Relaxed structures from a DFT study of Pb on Ti's site in SrTiO3 (Pm-3m)

They can include metastable forms and reference structures, such as a clean host or a free molecule. Learned potentials proposed many of the starting structures, and made any amorphous part.

A periodic cell (O36PbSr12Ti11), relaxed in r2SCAN:
60
Lattice="3.9067 7.8133 3.9067 3.9067 3.9067 -7.8133 -3.9067 7.8133 -3.9067" pbc="T T T"
O 1.681 11.607 -9.561
O 1.962 5.985 -7.819
Sr 0.018 7.802 -7.815
O 1.959 9.581 -7.811
Sr -0.053 11.706 -7.759
O 1.985 13.943 -7.702
O 2.114 3.918 -5.982
O 2.091 11.725 -6.01
Ti 1.917 5.84 -5.854
O 3.916 9.617 -5.884
Ti 1.951 9.742 -5.854
Ti -1.955 9.798 -5.898
O 0.001 9.932 -5.873
O 0 13.508 -5.857
O 3.894 17.378 -5.872
O 3.798 6.146 -5.831
Ti 1.973 13.662 -5.815
O 3.917 13.815 -5.829
O 1.752 7.827 -5.74
O 5.716 11.732 -5.732
O 1.799 15.641 -5.666
O -1.972 9.495 -4.021
Sr 0.068 11.743 -3.959
O 1.957 2.122 -3.918
Sr 0.007 3.913 -3.913
O 1.906 5.728 -3.898
O -1.944 5.986 -3.912
Sr 0.026 7.777 -3.93
Sr 3.901 7.86 -3.875
O 5.858 9.637 -3.913
O 1.998 9.896 -3.925
Sr 3.91 11.722 -3.894
Sr 7.787 11.697 -3.928
O 1.95 13.505 -3.902
O -1.699 11.835 -2.185
O 2.107 15.61 -2.156
O -1.808 3.895 -2.089
O 2.16 7.798 -2.088
O 0.117 9.474 -1.979
Ti 5.894 9.733 -1.953
Pb -1.946 9.767 -1.954
O 3.893 13.517 -1.97
Ti -1.93 5.835 -1.929
Ti 1.978 5.905 -1.943
O -0.009 6.017 -1.934
Ti 2.002 9.803 -1.94
O 3.924 9.922 -1.949
Ti 1.937 13.723 -1.944
O 0.011 13.873 -1.946
O 1.814 3.9 -1.809
O 1.793 11.706 -1.842
Sr -0.022 3.932 -0.022
O 1.952 6.052 -0.012
Sr 0.038 7.802 0.035
Sr 3.905 7.836 0.009
O 1.958 9.643 0
Sr 0.044 11.747 0.03
Ti 1.951 5.892 1.945
O 3.902 9.625 1.922
Ti 1.964 9.77 1.963

A periodic cell (O36PbSr12Ti11, charge +2), relaxed in r2SCAN with forces of up to 0.13 eV/Å left:
60
Lattice="3.9067 7.8133 3.9067 3.9067 3.9067 -7.8133 -3.9067 7.8133 -3.9067" pbc="T T T"
O 0.708 12.206 -9.68
O 1.964 9.808 -7.863
O 2.001 5.959 -7.812
Sr -0.011 7.829 -7.795
Sr 3.972 11.686 -7.684
O 2.065 13.861 -7.732
Sr 3.958 15.677 -7.731
Sr -0.118 11.675 -7.554
Ti 1.834 5.807 -5.876
O 3.935 9.694 -5.879
Ti -1.989 9.776 -5.874
O 0.048 9.774 -5.855
Ti 5.841 9.795 -5.873
O 2.068 11.715 -5.924
O 0.039 13.552 -5.85
Ti 5.847 13.626 -5.853
O 3.944 17.442 -5.867
O 3.88 5.753 -5.763
O 2.031 7.754 -5.811
Ti 1.965 9.794 -5.837
O 5.756 11.738 -5.753
Ti 1.962 13.712 -5.803
O 3.956 13.817 -5.806
O 1.88 15.636 -5.71
Sr 0.103 7.759 -4.035
O -1.935 9.473 -3.995
Sr 0.071 11.81 -3.983
O 1.977 2.075 -3.914
O 1.887 5.737 -3.895
O -1.963 6.066 -3.872
Sr 3.943 7.832 -3.883
O 5.893 9.621 -3.931
O 2.001 9.853 -3.914
Sr 3.888 11.713 -3.904
O 1.98 13.533 -3.894
O 2.255 7.786 -2.07
O 5.907 11.703 -2.094
O 2.04 15.594 -2.139
O -1.768 3.93 -2.047
Ti -1.925 5.714 -1.951
O 0.205 9.206 -1.964
Pb -1.713 9.817 -1.97
Ti 5.92 9.781 -1.954
O 3.945 9.883 -1.952
O 3.884 13.562 -1.957
O 0.003 13.788 -1.985
Ti 1.947 5.954 -1.949
O -0.037 6.132 -1.938
Ti 2.057 9.789 -1.943
Ti 1.896 13.721 -1.946
O 1.873 3.889 -1.809
O 1.782 11.683 -1.837
Sr -0.009 3.934 -0.009
O 1.954 6.039 -0.019
Sr 3.926 7.84 -0.025
O 1.982 9.684 0.019
Sr 3.945 11.686 -0.012
O 2.069 4.012 1.661
O 3.922 9.67 1.934
Sr 3.817 7.779 3.752

A periodic cell (O36PbSr12Ti11, charge -2), relaxed in r2SCAN with forces of up to 0.22 eV/Å left:
60
Lattice="3.9067 7.8133 3.9067 3.9067 3.9067 -7.8133 -3.9067 7.8133 -3.9067" pbc="T T T"
O -0.035 9.84 -9.676
Pb 2.089 13.487 -9.61
O 2.041 10.021 -7.869
Sr -0.072 11.621 -7.788
Sr 3.857 15.653 -7.706
O 1.312 13.668 -7.5
O 3.755 5.725 -6.187
O 3.832 13.543 -6.112
O 2.063 7.856 -6.042
O -0.003 9.647 -6.027
Ti 1.96 5.83 -5.861
Ti 1.965 9.771 -5.864
O 2.064 15.643 -5.876
Ti -1.944 9.728 -5.816
O 3.862 9.961 -5.791
Ti 1.917 13.662 -5.804
Ti 5.844 13.68 -5.84
O 0 6.097 -5.731
O -2.087 7.828 -5.701
O 5.592 7.934 -5.686
O 1.789 11.733 -5.704
O 5.675 15.568 -5.711
Sr 0.091 7.811 -3.97
O 1.883 9.633 -3.952
O -1.781 10.069 -4.032
Sr 3.943 11.679 -3.958
Sr 7.756 11.668 -3.961
Sr 0.02 3.868 -3.887
O 2.09 6.024 -3.919
Sr 3.862 7.872 -3.878
O 5.937 9.903 -3.887
Sr 0.041 11.765 -3.914
O 5.591 13.544 -3.948
O 2.059 13.807 -3.863
Sr 3.892 15.603 -3.876
O -1.917 7.486 -2.615
O 2.352 11.752 -2.168
O 2.064 3.959 -2.14
O 3.938 9.601 -2.055
O -0.02 5.656 -2.042
Ti -1.924 5.813 -1.974
O -0.007 13.54 -2.046
Ti 1.969 5.844 -1.931
O 1.691 7.852 -1.873
Ti 5.855 9.742 -1.927
Ti 1.994 9.781 -1.924
O 0.295 10.372 -1.897
Ti 2.021 13.575 -1.917
O -0.034 2.059 -1.808
O 5.687 11.735 -1.821
O 3.783 6.039 -1.582
O 1.854 13.238 -0.072
Sr 0.036 3.865 0.029
O 1.751 5.757 0.026
O 5.732 9.699 0.007
O 2.124 9.853 0.004
Sr 0.111 7.708 0.085
Sr 3.948 7.844 0.084
O 2.037 7.822 1.845
Ti 1.977 5.817 1.959

A periodic cell (O36PbSr12Ti11, charge -1, atomic moments summing to 1 μB), relaxed in r2SCAN with forces of up to 0.14 eV/Å left:
60
Lattice="3.9067 7.8133 3.9067 3.9067 3.9067 -7.8133 -3.9067 7.8133 -3.9067" pbc="T T T"
O -0.022 9.865 -9.686
Pb 1.975 13.625 -9.723
Sr 3.904 7.81 -7.803
O 2.036 9.957 -7.843
Sr -0.063 11.63 -7.782
Sr 3.907 15.66 -7.727
O 1.527 13.559 -7.63
O 3.747 5.711 -6.175
O 3.859 13.55 -6.064
O 2.056 7.841 -6.009
O -0.004 9.652 -6.012
Ti 1.928 5.825 -5.854
Ti -1.939 9.728 -5.856
O 2.054 15.637 -5.945
O -0.02 6.05 -5.758
Ti 1.969 9.755 -5.837
O 3.867 9.967 -5.794
Ti 1.962 13.645 -5.812
Ti 5.864 13.668 -5.829
O -2.082 7.83 -5.71
O 5.586 7.951 -5.673
O 1.8 11.725 -5.697
O 5.7 15.588 -5.741
Sr 0.081 7.782 -3.962
O -1.797 10.072 -4.041
Sr 0.008 3.876 -3.885
O 2.067 6.009 -3.923
O 1.87 9.635 -3.928
O 5.929 9.926 -3.894
Sr 3.916 11.689 -3.914
Sr 0.059 11.763 -3.9
O 5.618 13.555 -3.943
O 2.039 13.811 -3.882
Sr 3.898 15.605 -3.887
Sr 3.871 7.825 -3.841
O -1.835 7.622 -2.368
O 2.05 3.942 -2.143
O 3.921 9.622 -2.053
O 2.196 11.743 -2.121
O -0.012 5.677 -2.037
O -0.018 13.549 -2.037
Ti -1.919 5.816 -1.929
Ti 1.977 5.823 -1.937
O 1.747 7.831 -1.865
Ti 1.995 9.744 -1.912
Ti 5.867 9.745 -1.949
Ti 1.985 13.608 -1.917
O -0.026 2.059 -1.82
O 0.175 10.158 -1.842
O 5.68 11.726 -1.819
O 3.833 6.014 -1.717
O 1.799 5.757 0.011
Sr 3.932 7.819 0.043
O 5.739 9.674 -0.009
O 2.103 9.862 0.003
O 1.853 13.412 -0.037
Sr -0.024 15.556 -0.042
Sr 0.072 7.74 0.061
O 2.049 7.828 1.835
Ti 1.958 5.862 1.957

A periodic cell (O78PbSr26Ti25), relaxed in r2SCAN with forces of up to 0.11 eV/Å left:
130
Lattice="11.72 3.9067 0 0 11.72 -3.9067 3.9067 0 11.72" pbc="T T T"
O 2.085 7.804 -2.122
O 7.819 9.597 -1.965
Ti 1.957 9.727 -1.953
Ti 5.876 9.791 -1.956
Ti 9.755 9.773 -1.969
O 3.907 9.907 -1.953
O 6.081 11.7 -2.036
O 11.707 13.461 -1.977
Ti 9.79 13.662 -1.96
O 5.737 7.81 -1.888
O 11.717 9.875 -1.944
O 9.604 11.712 -1.858
O 7.832 13.833 -1.949
O 1.695 11.6 -1.731
O 1.928 1.692 -0.122
Sr 3.974 3.936 -0.073
O 5.904 2.026 -0.015
Sr 7.816 3.906 -0.017
O 5.844 5.783 -0.006
O 9.747 5.942 -0.01
O 1.95 6.057 -0.014
Sr 3.924 7.824 -0.009
Sr 7.808 7.816 -0.017
Sr 11.679 7.852 -0.036
O 1.954 9.568 0.005
O 9.761 9.682 -0.001
O 5.862 9.847 -0.007
Sr 3.947 11.678 0.031
Sr 7.818 11.714 0.01
Sr 11.7 11.709 0.005
O 9.777 13.746 -0.004
O 2.203 4.023 1.716
O 6.017 7.816 1.849
O 2.045 11.719 1.814
O 4.026 1.661 1.936
Pb 1.952 1.951 1.949
Ti 5.912 1.958 1.945
O 9.927 3.909 1.873
O 7.791 5.696 1.938
O 11.714 9.624 1.944
O 3.905 9.655 1.937
Ti 1.949 9.758 1.941
O 9.883 11.72 1.88
O 7.819 13.57 1.946
O 5.695 3.899 2.024
Ti 1.947 5.896 1.952
Ti 5.833 5.868 1.954
Ti 9.713 5.85 1.955
O 3.915 6.067 1.97
O 11.598 6.144 1.962
O 9.541 7.828 2.025
Ti 9.751 9.739 1.95
Ti 5.874 9.757 1.966
O 7.804 9.931 1.956
O 5.745 11.723 2.045
Ti 9.76 13.653 1.959
O 11.721 13.781 1.954
O 1.817 7.819 2.115
O 5.878 1.866 3.907
Sr 3.937 3.95 3.945
Sr 7.809 3.903 3.916
O 1.942 5.716 3.91
O 9.717 5.783 3.911
O 5.867 5.949 3.903
Sr 3.905 7.825 3.918
Sr 7.789 7.811 3.925
O 5.849 9.629 3.891
O 9.775 9.831 3.904
Sr 3.904 11.708 3.897
Sr 7.825 11.717 3.885
Sr 11.698 11.714 3.92
O 9.769 13.595 3.899
O 13.691 13.796 3.9
O 1.976 2.209 4.021
Sr 11.649 3.873 3.974
Sr 11.669 7.842 3.958
O 5.94 3.906 5.746
O 5.941 11.7 5.653
O 13.748 11.72 5.745
Ti 5.854 1.95 5.847
O 3.902 5.781 5.847
O 9.838 7.81 5.792
O 7.814 9.687 5.85
O 11.727 13.585 5.828
Ti 13.665 13.665 5.841
O 3.911 2.04 5.909
O 9.672 3.905 5.925
O 11.705 5.77 5.862
Ti 5.866 5.868 5.874
O 7.802 5.946 5.883
Ti 9.761 5.851 5.861
Ti 13.673 5.855 5.907
Ti 13.674 9.746 5.861
O 3.908 9.841 5.862
Ti 5.859 9.783 5.856
Ti 9.766 9.764 5.857
O 11.717 9.84 5.86
O 9.693 11.718 5.918
Ti 9.767 13.68 5.853
O 5.781 7.81 5.962
O 13.591 7.828 6.058
O 5.895 2.084 7.795
Sr 3.91 3.915 7.817
Sr 7.822 3.916 7.799
Sr 11.707 3.897 7.821
O 5.837 5.734 7.81
O 13.634 5.723 7.823
O 9.76 5.936 7.812
Sr 3.907 7.8 7.797
Sr 7.83 7.816 7.796
Sr 11.709 7.811 7.829
O 9.755 9.696 7.807
O 5.868 9.904 7.8
O 13.683 9.901 7.82
Sr 7.863 11.687 7.754
Sr 11.743 11.719 7.786
O 13.663 13.58 7.807
Sr 15.594 15.576 7.768
O 3.899 1.858 9.709
Ti 5.858 1.951 9.715
O 9.856 3.905 9.691
O 13.788 7.806 9.666
O 7.823 2.038 9.754
O 7.809 5.749 9.756
Ti 5.863 5.868 9.777
Ti 9.772 5.881 9.757
Ti 13.681 5.858 9.773
O 11.711 5.96 9.766
O 5.766 3.901 9.897
O 13.588 3.903 9.871

A periodic cell (O78PbSr26Ti25, charge -2), relaxed in r2SCAN:
130
Lattice="11.72 3.9067 0 0 11.72 -3.9067 3.9067 0 11.72" pbc="T T T"
O 1.993 11.394 -2.607
O 7.853 13.472 -2.087
O 3.895 9.563 -2.011
Ti 1.94 9.715 -1.974
Ti 5.832 9.778 -1.954
Ti 9.765 9.77 -1.955
O 9.88 11.709 -2.011
Ti 9.746 13.669 -1.971
O 7.776 9.921 -1.909
O 5.605 11.756 -1.905
O 11.682 13.738 -1.878
O 1.79 7.756 -1.815
O 2.121 2.223 -0.157
Sr 7.843 3.883 -0.074
Sr 3.942 3.968 -0.073
O 1.849 5.714 -0.016
O 9.531 5.804 -0.026
O 5.94 5.954 -0.024
Sr 3.937 7.796 -0.002
Sr 7.806 7.822 0.013
Sr 11.744 7.777 0.03
O 5.784 9.71 -0.026
O 9.802 9.857 -0.002
O 2.005 10.016 -0.046
Sr 7.814 11.722 -0.005
Sr 11.697 11.708 -0.009
O 9.65 13.627 -0.002
Sr 4.017 11.604 0.101
O 11.567 5.705 1.669
O 6.292 3.985 1.837
O 2.065 7.866 1.764
O 5.941 11.737 1.819
O 11.704 13.584 1.833
O 4.219 2.595 1.949
O 3.906 5.732 1.859
Ti 1.968 5.844 1.934
Ti 5.928 5.817 1.948
O 9.916 7.857 1.89
O 7.801 9.671 1.879
Ti 1.947 9.761 1.927
Ti 9.799 9.766 1.937
Ti 5.903 1.982 1.957
O 9.568 3.908 2.027
Ti 9.768 5.85 1.954
O 5.714 7.844 2.015
Ti 5.883 9.737 1.986
O 3.89 9.898 1.995
O 11.682 10.024 2.005
O 9.592 11.75 2.012
Ti 9.736 13.654 1.962
Pb 2.091 1.8 2.105
O 1.661 4.061 2.128
O 7.81 6.148 2.068
O 6.028 2.037 3.886
Sr 11.602 3.828 3.932
Sr 7.82 3.925 3.933
O 5.75 5.729 3.873
O 9.896 5.93 3.929
O 2.012 6.047 3.913
Sr 3.915 7.81 3.875
Sr 7.843 7.836 3.915
Sr 11.663 7.873 3.944
O 9.685 9.722 3.898
O 5.914 9.896 3.87
Sr 3.888 11.698 3.915
Sr 7.784 11.71 3.882
Sr 11.707 11.734 3.906
O 13.59 13.539 3.884
O 9.879 13.747 3.878
Sr 3.916 3.999 3.971
O 13.017 5.839 4.235
O 3.852 1.877 5.606
O 5.928 7.793 5.586
O 7.779 5.783 5.747
O 3.891 9.688 5.741
O 9.829 3.918 5.8
Ti 5.884 5.89 5.844
O 13.74 7.86 5.823
O 11.698 9.711 5.792
Ti 9.762 9.771 5.847
Ti 13.683 9.767 5.847
O 9.829 11.726 5.762
Ti 13.661 13.649 5.834
Ti 9.752 13.68 5.846
Ti 5.84 1.957 5.854
O 5.73 3.913 5.937
Ti 13.645 5.839 5.914
Ti 9.803 5.861 5.904
O 3.884 5.968 5.918
O 9.662 7.83 5.92
Ti 5.841 9.726 5.89
O 7.797 9.853 5.899
O 11.717 13.757 5.886
O 7.785 2.077 5.983
O 13.575 3.911 6.05
O 5.768 11.701 5.975
O 13.564 11.739 5.979
O 11.619 5.948 6.285
O 5.773 9.352 7.708
Sr 7.877 11.709 7.691
O 5.667 1.833 7.754
Sr 3.915 3.917 7.815
Sr 7.797 3.91 7.789
Sr 11.705 3.878 7.823
O 9.496 5.8 7.834
O 5.917 6.027 7.774
Sr 3.857 7.769 7.823
Sr 7.824 7.798 7.807
O 13.588 9.721 7.823
O 9.802 9.87 7.798
Sr 11.714 11.712 7.789
O 9.724 13.596 7.752
O 13.75 13.763 7.794
Sr 15.567 15.594 7.757
O 13.828 5.994 7.868
Sr 11.739 7.868 7.85
O 5.933 3.922 9.523
O 7.814 1.857 9.566
O 11.68 5.759 9.587
O 13.732 3.905 9.669
O 3.875 5.723 9.688
Ti 9.777 5.876 9.736
O 9.881 7.825 9.67
Ti 5.853 1.956 9.772
O 9.665 3.913 9.803
Ti 5.858 5.853 9.761
Ti 13.665 5.875 9.769
O 3.88 2.041 9.905
O 7.78 5.969 9.878
O 13.515 7.827 9.859

A periodic cell (O78PbSr26Ti25, charge -1, atomic moments summing to 0.9 μB), relaxed in r2SCAN:
130
Lattice="11.72 3.9067 0 0 11.72 -3.9067 3.9067 0 11.72" pbc="T T T"
O 2.155 11.618 -2.194
O 7.802 13.522 -2.069
O 3.898 9.591 -2.016
Ti 5.841 9.775 -1.955
Ti 9.755 9.78 -1.957
O 9.865 11.727 -2.045
Ti 9.753 13.688 -1.957
Ti 1.948 9.729 -1.949
O 7.794 9.888 -1.9
O 5.707 11.729 -1.882
O 11.697 13.811 -1.891
O 1.808 7.813 -1.822
O 2.134 2.214 -0.122
Sr 7.799 3.901 -0.021
Sr 3.967 3.969 -0.037
O 1.86 5.729 -0.005
O 9.568 5.792 -0.023
O 5.931 5.951 -0.003
Sr 3.916 7.824 -0.004
Sr 7.799 7.833 0.001
Sr 11.677 7.845 -0.026
O 5.779 9.699 -0.003
O 2.001 9.921 -0.012
O 9.811 9.854 -0.008
Sr 3.918 11.702 0.018
Sr 7.806 11.718 -0.003
Sr 11.687 11.727 0.001
O 9.656 13.612 -0.008
O 11.586 5.655 1.728
O 2.054 7.842 1.803
O 5.936 11.737 1.848
Pb 1.938 1.963 1.948
Ti 5.89 1.958 1.944
O 6.032 3.936 1.866
O 3.885 5.752 1.874
O 9.882 7.83 1.878
O 7.791 9.671 1.89
O 11.702 13.59 1.852
O 9.553 3.906 2.026
Ti 1.938 5.914 1.955
Ti 5.852 5.859 1.954
Ti 9.707 5.863 1.959
O 5.719 7.833 2.038
Ti 1.939 9.786 1.958
Ti 5.855 9.763 1.956
Ti 9.77 9.772 1.953
O 3.883 9.891 2.012
O 11.687 9.972 2.004
O 9.614 11.739 2.02
Ti 9.74 13.665 1.967
O 7.785 6.042 2.058
O 4.004 2.187 2.157
O 1.704 4.035 2.177
O 6.013 2.052 3.917
Sr 7.8 3.925 3.924
Sr 11.638 3.86 3.943
O 5.752 5.778 3.902
O 9.859 5.933 3.903
O 2.008 6.058 3.911
Sr 3.901 7.839 3.909
Sr 7.8 7.838 3.917
O 9.688 9.708 3.901
O 5.904 9.892 3.901
Sr 3.887 11.712 3.906
Sr 7.794 11.714 3.887
Sr 11.689 11.736 3.919
O 13.576 13.538 3.902
O 9.88 13.75 3.899
O 1.725 1.733 4.015
Sr 3.923 3.974 3.96
Sr 11.653 7.846 3.982
O 3.885 1.892 5.73
O 5.909 7.829 5.71
O 13.717 7.828 5.728
Ti 5.854 1.95 5.833
O 9.825 3.918 5.793
O 7.79 5.805 5.761
O 3.889 9.715 5.775
O 11.701 9.714 5.792
O 9.816 11.732 5.792
Ti 9.74 13.685 5.847
O 3.884 5.946 5.93
Ti 5.865 5.876 5.86
Ti 9.769 5.864 5.873
Ti 13.662 5.859 5.908
O 9.674 7.826 5.92
Ti 5.843 9.76 5.865
O 7.792 9.847 5.914
Ti 9.755 9.774 5.857
Ti 13.67 9.782 5.857
Ti 13.645 13.669 5.86
O 11.704 13.755 5.943
O 7.795 2.066 5.991
O 5.76 3.928 5.963
O 13.569 3.907 6.044
O 11.687 5.958 6.027
O 5.779 11.736 5.985
O 13.584 11.735 5.99
Sr 7.854 11.695 7.742
O 5.71 1.842 7.796
Sr 3.901 3.924 7.811
Sr 7.812 3.923 7.797
Sr 11.695 3.903 7.825
O 9.609 5.808 7.812
O 5.921 6.028 7.8
O 13.781 5.992 7.817
Sr 3.889 7.803 7.814
Sr 7.816 7.815 7.804
Sr 11.718 7.834 7.83
O 5.766 9.596 7.793
O 13.586 9.675 7.806
O 9.806 9.85 7.81
Sr 11.709 11.71 7.8
O 9.638 13.62 7.806
O 13.736 13.781 7.802
Sr 15.588 15.562 7.76
O 7.806 1.885 9.589
O 5.92 3.935 9.562
O 11.696 5.776 9.621
Ti 5.849 1.958 9.711
O 13.731 3.914 9.653
O 3.886 5.764 9.69
Ti 9.775 5.884 9.749
O 9.877 7.821 9.69
O 9.671 3.921 9.827
Ti 5.856 5.849 9.766
Ti 13.661 5.87 9.79
O 3.886 2.038 9.886
O 7.789 5.971 9.857
O 13.555 7.822 9.855

A periodic cell (O36PbSr12Ti11), relaxed in r2SCAN:
60
Lattice="3.9067 7.8133 3.9067 3.9067 3.9067 -7.8133 -3.9067 7.8133 -3.9067" pbc="T T T"
Pb 1.952 13.673 -9.767
Sr 3.878 7.826 -7.839
O 1.977 9.739 -7.814
Sr -0.029 11.697 -7.785
Sr 3.931 11.704 -7.787
Sr 3.932 15.637 -7.786
O 1.916 13.654 -7.698
O 3.789 5.85 -5.889
Ti 1.894 5.856 -5.863
O 1.939 7.821 -5.857
Ti -1.957 9.763 -5.917
O 0.008 9.771 -5.911
Ti 1.945 9.765 -5.854
O 3.905 9.811 -5.862
Ti 5.84 9.814 -5.877
O 3.908 13.66 -5.864
Ti 5.857 13.672 -5.86
O 5.843 15.607 -5.86
O 3.901 17.558 -5.853
O -0.016 5.894 -5.849
O 5.864 7.933 -5.831
O 1.934 11.711 -5.826
O -0.009 13.67 -5.806
Ti 1.954 13.672 -5.803
O 1.954 15.628 -5.834
O -1.923 9.789 -4.023
O 1.936 5.882 -3.902
Sr 0.03 7.791 -3.933
Sr 3.875 7.832 -3.879
O 1.973 9.744 -3.913
O 5.871 9.811 -3.9
Sr 0.027 11.74 -3.934
Sr 3.895 11.725 -3.9
O 1.968 13.658 -3.891
O 5.822 13.671 -3.914
Sr 3.898 15.618 -3.898
O -0.003 1.966 -1.953
O 1.974 3.916 -1.989
O 0.001 5.81 -1.953
Ti 1.958 5.857 -1.958
O -1.948 7.693 -1.983
O 1.964 7.805 -1.958
O 3.922 9.732 -1.963
Ti 5.885 9.765 -1.98
O 2.001 11.722 -1.972
O 0.006 13.7 -1.962
O 1.955 15.626 -1.979
Ti -1.937 5.81 -1.937
O 0.116 9.781 -1.93
Ti 2.01 9.766 -1.949
O 5.812 11.718 -1.935
Ti 1.926 13.671 -1.927
O 1.928 5.888 0
Sr 3.913 7.819 -0.01
O 1.988 9.768 0.005
O 5.848 9.782 -0.017
Sr 3.915 11.712 -0.007
O 1.941 13.629 -0.007
O 1.968 7.832 1.953
Sr 3.878 7.801 3.879

A periodic cell (O36PbSr12Ti11), relaxed in HSE06 with forces of up to 0.12 eV/Å left:
60
Lattice="3.9067 7.8133 3.9067 3.9067 3.9067 -7.8133 -3.9067 7.8133 -3.9067" pbc="T T T"
Ti 1.978 9.745 -9.74
O 1.719 11.604 -9.58
O 1.952 5.971 -7.824
Sr 0.013 7.802 -7.812
O 1.96 9.601 -7.812
Sr -0.05 11.696 -7.757
O 1.973 13.9 -7.7
O 2.087 3.919 -5.969
O 2.074 11.728 -5.984
Ti 1.919 5.833 -5.855
O 3.918 9.643 -5.886
Ti 1.949 9.741 -5.852
Ti -1.954 9.8 -5.894
O 0.004 9.911 -5.881
O 3.886 17.404 -5.871
O 3.794 6.105 -5.844
O 5.741 11.73 -5.751
O -0.005 13.528 -5.848
Ti 1.975 13.659 -5.818
O 3.915 13.799 -5.832
O 1.777 7.834 -5.749
O 1.815 15.646 -5.691
O -1.97 9.539 -4.024
Sr 0.067 11.752 -3.959
O 1.959 2.096 -3.914
Sr 0.006 3.915 -3.907
O 1.915 5.75 -3.898
O -1.949 5.967 -3.914
Sr 0.036 7.778 -3.934
Sr 3.885 7.861 -3.871
O 5.862 9.659 -3.911
O 1.993 9.876 -3.928
Sr 3.91 11.719 -3.899
Sr 7.782 11.693 -3.935
O 1.95 13.531 -3.906
O -1.724 11.838 -2.155
O -1.832 3.898 -2.068
O 2.133 7.789 -2.075
O 2.094 15.604 -2.129
O 0.121 9.518 -1.975
Ti 5.892 9.729 -1.955
Pb -1.946 9.767 -1.954
O 3.916 9.897 -1.951
O 3.899 13.544 -1.965
Ti 1.981 5.907 -1.944
O -0.012 5.987 -1.935
Ti 1.999 9.81 -1.938
O 1.823 11.704 -1.853
Ti 1.939 13.729 -1.94
O 0.018 13.85 -1.949
O 1.834 3.896 -1.837
Sr -0.026 3.939 -0.033
O 1.952 6.029 -0.013
Sr 0.041 7.792 0.041
Sr 3.908 7.836 0.005
O 1.961 9.655 0.001
Sr 0.047 11.751 0.036
Ti 1.953 5.888 1.944
O 3.901 9.642 1.923
Ti 1.965 9.771 1.963

A periodic cell (O36PbSr12Ti11, charge -1, net moment 1 μB), relaxed in HSE06:
60
Lattice="3.9067 7.8133 3.9067 3.9067 3.9067 -7.8133 -3.9067 7.8133 -3.9067" pbc="T T T"
O -0.029 9.854 -9.693
Pb 1.971 13.636 -9.732
Sr 3.898 7.81 -7.806
O 2.036 9.926 -7.849
Sr -0.057 11.627 -7.774
Sr 3.925 15.658 -7.731
O 1.55 13.551 -7.611
O 3.724 5.719 -6.165
O 2.041 7.847 -5.999
O -0.005 9.661 -6.015
O 3.854 13.557 -6.044
Ti -1.934 9.722 -5.859
O 2.045 15.643 -5.944
Ti 1.926 5.819 -5.848
O -0.028 6.045 -5.766
Ti 1.971 9.75 -5.826
O 3.859 9.969 -5.801
Ti 1.969 13.64 -5.811
Ti 5.873 13.669 -5.823
O 5.706 15.586 -5.754
O -2.078 7.839 -5.727
O 5.587 7.979 -5.67
O 1.802 11.726 -5.695
O -1.805 10.071 -4.066
Sr 0.075 7.774 -3.953
O 5.625 13.564 -3.95
O 2.047 6.011 -3.925
O 1.878 9.633 -3.933
O 5.927 9.935 -3.893
Sr 3.917 11.688 -3.911
Sr 0.062 11.754 -3.901
O 2.028 13.806 -3.883
Sr 3.903 15.604 -3.887
Sr 3.871 7.82 -3.833
O -1.83 7.607 -2.338
O 2.05 3.952 -2.147
O 3.919 9.632 -2.052
O 2.187 11.751 -2.12
O -0.016 5.675 -2.033
O -0.024 13.565 -2.037
Ti -1.912 5.818 -1.929
Ti 1.983 5.814 -1.933
O 1.77 7.835 -1.866
Ti 1.991 9.736 -1.903
Ti 5.867 9.741 -1.949
Ti 1.987 13.599 -1.918
O -0.032 2.055 -1.836
O 0.19 10.139 -1.842
O 5.68 11.734 -1.825
O 3.824 6.003 -1.725
O 1.798 5.768 0.009
Sr 3.935 7.812 0.039
O 5.746 9.684 -0.015
O 2.099 9.859 -0.001
Sr 3.915 11.685 0.024
O 1.853 13.426 -0.048
Sr -0.015 15.554 -0.036
Sr 0.075 7.739 0.061
O 2.041 7.835 1.838
Ti 1.961 5.867 1.961

A periodic cell (O36PbSr12Ti11, charge -2), relaxed in HSE06:
60
Lattice="3.9067 7.8133 3.9067 3.9067 3.9067 -7.8133 -3.9067 7.8133 -3.9067" pbc="T T T"
O -0.041 9.831 -9.682
Pb 2.073 13.51 -9.624
O 2.032 10.004 -7.872
Sr 3.931 7.781 -7.788
Sr -0.078 11.623 -7.777
Sr 3.876 15.657 -7.708
O 1.336 13.674 -7.481
O 3.734 5.736 -6.166
O 3.834 13.545 -6.097
O 2.05 7.861 -6.037
O -0.005 9.658 -6.017
Ti 1.957 5.822 -5.86
Ti 1.97 9.765 -5.853
O 2.062 15.648 -5.871
Ti -1.94 9.719 -5.815
O 3.856 9.956 -5.794
Ti 1.93 13.656 -5.804
Ti 5.855 13.68 -5.837
O -0.01 6.097 -5.736
O -2.085 7.839 -5.712
O 5.598 7.955 -5.693
O 1.79 11.732 -5.703
O 5.682 15.558 -5.721
Sr 0.093 7.795 -3.973
O 1.896 9.627 -3.959
O -1.802 10.062 -4.05
Sr 3.947 11.681 -3.958
Sr 7.759 11.664 -3.957
Sr 0.021 3.871 -3.887
O 2.071 6.022 -3.917
Sr 3.862 7.861 -3.877
O 5.93 9.903 -3.89
Sr 0.035 11.764 -3.919
O 5.606 13.55 -3.949
O 2.046 13.806 -3.859
Sr 3.894 15.603 -3.877
O -1.925 7.473 -2.595
O 2.351 11.757 -2.166
O 2.059 3.967 -2.129
O 3.943 9.604 -2.052
O -0.024 5.665 -2.037
Ti -1.921 5.813 -1.975
O -0.015 13.549 -2.045
Ti 1.976 5.838 -1.927
O 1.701 7.856 -1.874
Ti 5.857 9.732 -1.925
Ti 1.993 9.775 -1.921
O 0.313 10.358 -1.915
Ti 2.028 13.563 -1.923
O -0.036 2.057 -1.825
O 5.689 11.741 -1.829
O 3.777 6.032 -1.592
O 1.855 13.252 -0.082
O 1.752 5.766 0.024
O 5.741 9.714 0.001
O 2.112 9.854 0
Sr 0.123 7.692 0.105
Sr 3.949 7.837 0.078
O 2.037 7.829 1.851
Ti 1.982 5.816 1.962
